{"formula": "hexagonal close-packed rhodium metal", "xc": "SevenNet-0 (machine-learned potential)", "volume [Å³ per atom]": 14.3, "experiment": "Rh (Fm-3m): volume = 13.75 Å³/atom (diffraction)"}
{"formula": "TaNb2VO10 (tantalum niobium vanadium oxide)", "sg": "Pm", "case": "at 12 GPa", "xc": "GGA-PBEsol", "volume [Å³ per atom]": 12.6}
{"formula": "Se3Cl2", "sg": "P21/c", "xc": "r2SCAN+D3(BJ)", "volume [Å³ per atom]": 26.2}
{"formula": "CNTaW", "sg": "Cm", "case": "ε_[010] = +3%, uniaxial", "xc": "GGA-PBEsol", "volume [Å³ per atom]": 10.7}
{"formula": "Ta4NbN5 (tantalum niobium nitride)", "sg": "Amm2", "case": "-3% biaxial strain parallel to (001)", "xc": "LAK", "volume [Å³ per atom]": 10.6}
{"formula": "polar orthorhombic hafnia", "sg": "Pca2_1", "case": "ε_[100] = +0.5%, uniaxial", "xc": "GGA-PBE", "volume [Å³ per atom]": 11.3, "experiment": "unstrained HfO2 (P21/c): volume = 11.53 Å³/atom (diffraction)"}
{"formula": "MoSTe", "sg": "Cm", "case": "+1.5% uniaxial strain along [001]", "xc": "PET-OMat-S+D3(BJ) (machine-learned potential)", "volume [Å³ per atom]": 21.3}
{"formula": "bcc cobalt", "xc": "EAM (force field)", "volume [Å³ per atom]": 11.2, "experiment": "Co (Fm-3m): volume = 11.17 Å³/atom (diffraction)"}
{"formula": "CuBiF4 (copper bismuth fluoride)", "sg": "R-3m", "case": "at 2.5 GPa", "xc": "PET-OMat-S (machine-learned potential)", "volume [Å³ per atom]": 14.1}
{"formula": "Ni3Fe", "sg": "R-3m", "xc": "EAM (force field)", "volume [Å³ per atom]": 11.1, "experiment": "Ni3Fe (Pm-3m): volume = 11.14 Å³/atom (diffraction)"}
{"formula": "B20 cobalt monosilicide", "sg": "P2_13", "xc": "GGA-PBEsol", "volume [Å³ per atom]": 10.6}
{"formula": "cesium hexafluoroarsenate (CsAsF6)", "sg": "R-3", "xc": "GGA-PBEsol", "remark": "doubtful", "volume [Å³ per atom]": 17.2}